DFT results

Compound & Space group & Case & Functional & Remark & Result & experiment \\
\hline
In$_3$GaTe$_2$Se$_2$ & R3m & +1.2% (0001) biaxial strain & r2SCAN+D3(BJ) & - & calculated band gap 0.22 eV & - \\
15R-ZnS & - & +1.5% strain along [0001], no Poisson relaxation & r2SCAN & - & calculated band gap 2.66 eV & unstrained ZnS (phase not stated): band gap = 3.6 eV (bulk) \\
SrRuO$_3$ & P2$_1$/m & - & HSEsol & - & bulk modulus 154 GPa & SrRuO3 (Pnma): bulk modulus = 171.5 GPa (polycrystal, speeds of sound) \\
Mg$_2$Zn$_5$O$_7$ & Imm2 & ordering with Imm2 symmetry, 43% of pairs unlike & vdW-DF & - & volume 12.8 Å³/atom & - \\
Cd3Zn5Se4Te4 & R3m & - & PET-OMAD-S (machine-learned potential) & - & lowest optical phonon at the zone centre (negative if imaginary) 18.33 cm⁻¹ & - \\
NbW$_2$S$_5$Te & Cm & -1.5% (010) biaxial strain & r2SCAN+D3(BJ) & - & volume 19.2 Å³/atom & - \\
YTaBi$_2$O$_8$ & Immm & - & HSE06 & doubtful: it includes the strain energy of another functional's geometry & energy relative to the Cmmm order -19.41 meV/atom & - \\
La$_3$FeO$_6$ & Cmc2$_1$ & AFM, alternating (001) planes & PBEsol & - & density 6.126 g/cm³; mean distance to the nearest neighbour 2.114 Å & - \\